At the HSE06@PBE level, a (11-20) slab of GaAlSbBi (~9 Å thick, indexed on the ordered crystal's axes) shows an E<sub>vac</sub> − E<sub>CBM</sub> of 3.6 eV.

At the PBE+D3(BJ) level, an isolated sheet of BiSb<sub>3</sub>SeTe<sub>5</sub> (No. 8) (N = 3 layers) shows a ⟨d<sub>NN</sub>⟩ of 2.971 Å, a distance between the outermost atomic planes of 27.34 Å and an average spacing between adjacent layers of 9.936 Å.

At the DFT (PBEsol) level, an isolated sheet of Sn<sub>3</sub>Se<sub>3</sub>S<sub>2</sub>O shows a ⟨d<sub>NN</sub>⟩ of 2.419 Å, a distance between the outermost atomic planes of 3.263 Å, an a of 6.302 Å, a b-axis length of 6.303 Å, a Se–neighbour distance averaged over the 3 closest atoms of 2.682 Å and an O–neighbour distance averaged over the 3 closest atoms of 2.166 Å.

At the DFT (PBE) level, the ilmenite zinc tin trioxide(0001) surface (film 14.3 angstroms in thickness) shows a calculated E<sub>gap</sub> of 1.7 eV. As measured, bulk ZnSnO3 (R-3) has a band gap of 3.7 eV (powder, optical absorption).

According to hybrid DFT (HSE06), an isolated sheet of chromium sulfur bromide (CrSBr) (No. 59) (thickness 1 layer) has a calculated E<sub>gap</sub> of 1.9 eV. When CrSBr (Pmmn) is measured, the optical gap is 1.32 eV (film, 7 layers, 4 K, micro-photoluminescence).

According to PBE+D3(BJ), a (100) film of NaAlSi (about 8 Å thick, with Zn for the outermost Al) has a vacuum work function of 3.8 eV.

According to DFT (PBEsol), a neutral Ta-on-Ag antisite in TaAgS<sub>3</sub> (No. 63) (simulation box of 30 atoms) has a mean radial displacement of the defect's first coordination shell (positive outward) of -0.187 Å and a largest displacement of a host atom of 0.600 Å.

At the DFT (PBE) level, TaNb3Ru4 (Cmmm) (remark: without LO-TO splitting) shows a maximum zone-center phonon frequency (no LO-TO splitting) of 246 cm-1.

According to r2SCAN0, a neutral Mg vacancy (site 1 of 3) in ZnMg<sub>2</sub>O<sub>3</sub> (No. 164) (simulation box of 48 atoms) has a calculated highest occupied to lowest unoccupied eigenvalue gap of 0.000 eV, a net μ<sub>spin</sub> per cell of 2 μ_B and a maximum atom-resolved spin moment of 0.300 μ_B.

According to r2SCAN+D3(BJ), a sheet of Bi3SbTe6 (Pm) (2 layers) has an electron effective mass m* of 0.10 mₑ.

According to MS2, the Cu<sub>6</sub>Ni(100) surface (No. 12) (film 4.2 angstroms in thickness) (remark: doubtful: it includes the strain energy of another functional's geometry) has a surface energy per unit area of 1.9 J/m2.

At the DFT-LDA level, a neutral N vacancy (site 2 of 2) in β-trisilicon tetranitride (simulation box of 28 atoms) shows a net μ<sub>spin</sub> per cell of 1 μ_B and a maximum atom-resolved spin moment of 0.204 μ_B.

At the revPBE level, a sheet of PtSe2 (remark: doubtful: the k-points may have missed a band edge, or a crossing of bands) shows a calculated E<sub>gap</sub> of 1.5 eV.

At the PET-OMAD-S (machine-learned potential) level, a neutral Cd-on-Hg antisite (site 1 of 4) in CdHg3Te4 (Pmm2) (32-atom cell, from the pure elements) shows a formation enthalpy of -0.5 eV.

According to DFT (r2SCAN), the MoTiSi<sub>4</sub>(110) surface (No. 22) (film 8.2 angstroms in thickness) (remark: doubtful: it includes the strain energy of another functional's geometry) has a surface energy per unit area of 2.4 J/m2.

At the hybrid DFT (HSE06) level, a neutral Si-on-Sn antisite in Sn<sub>3</sub>SiC<sub>4</sub> (No. 215) (simulation box of 32 atoms) shows a calculated widest band gap in the vicinity of the Fermi level of 2.270 eV and a calculated highest occupied to lowest unoccupied eigenvalue gap of 2.270 eV.

At the DFT (PBEsol) level, Li<sub>4</sub>PH (No. 88) shows an average volume per atom of 14 A^3/atom.

At the PBE+D3(BJ) level, an As-for-S substitution (next to 3 Zr) in MoZrS<sub>4</sub> (No. 187) (doped with 25% arsenic) shows a DOS within ~0.4 eV of E<sub>F</sub> of 0.285 states/eV per atom.

According to DFT (PBE), the α-HGaO<sub>2</sub>(010) surface (No. 62) (film 4.5 angstroms in thickness) has an E<sub>vac</sub> − E<sub>CBM</sub> of 5.6 eV.

At the r2SCAN+rVV10 level, a neutral Cr-on-Pb antisite (5-fold site) in Pb<sub>2</sub>CrO<sub>5</sub> (No. 12) (32-site supercell, all Δμ = 0 relative to the elemental phases) (remark: doubtful: it includes the strain energy of another functional's geometry) shows a formation enthalpy of -0.7 eV.

At the r2SCAN+rVV10 level, Pt<sub>2</sub>SnS<sub>6</sub> (No. 12) (remark: doubtful: it includes the strain energy of another functional's geometry) shows an E<sub>form</sub> of -0.5 eV per atom.

At the rev-vdW-DF2 level, As substituting for Se in MoSSe (P-6m2) (under +2% of biaxial strain in the (0001) plane, 1 in 8) shows an a of 3.275 Å, a c-axis length of 12.44 Å, a mean dopant-site bond length (CN = 3) of 2.526 Å and a ΔV/V (per-atom volumes) of -1.294 %.

At the r2SCAN+D4 level, an isolated sheet of Sb<sub>2</sub>SeTe<sub>2</sub> (No. 160) (thickness 1 layer) (remark: doubtful) shows an E<sub>vac</sub> − E<sub>CBM</sub> of 4.6 eV.

At the PBE+D3(BJ) level, an isolated sheet of GeCrTe<sub>3</sub> (No. 148) (thickness 1 layer) shows an E<sub>form</sub> of -0.1 eV per atom.

According to DFT (PBEsol), the NiTiZrSi<sub>3</sub>(010) surface (No. 38) (film 3.7 angstroms in thickness) has a vacuum work function of 4.3 eV.

According to DFT (r2SCAN), a Zn-for-Sn substitution in A15 niobium stannide (doped with 12.5% zinc) has a DOS within ~0.4 eV of E<sub>F</sub> of 1.119 states/eV per atom.

At the MEAM (force field) level, Cr3Fe2 (C2/m) shows an average volume per atom of 12 A^3/atom.

At the DFT (PBEsol) level, the In<sub>4</sub>Li<sub>5</sub>(11-20) surface (No. 164) (film 7.1 angstroms in thickness) shows a vacuum work function of 4.0 eV.

According to DFT-LDA, AlRuNb<sub>4</sub>C<sub>2</sub> (No. 164) has a DOS within ~0.4 eV of E<sub>F</sub> of 0.485 states/eV per atom.

According to DFT-LDA, K2MgZnF6 (Fm-3m) has an average volume per atom of 12 A^3/atom.

At the DFT (PBEsol) level, the ZnCdO<sub>2</sub>(11-20) surface (No. 156) (film 16.8 angstroms in thickness) shows a ⟨d<sub>NN</sub>⟩ of 1.994 Å, a slab thickness between the outermost nuclei of 15.66 Å and a minimum atomic pair distance r<sub>min</sub> of 1.862 Å.

At the HSE06@PBE level, GaInS<sub>2</sub> (No. 160) shows a calculated widest band gap in the vicinity of the Fermi level of 1.729 eV and a calculated highest occupied to lowest unoccupied eigenvalue gap of 1.729 eV.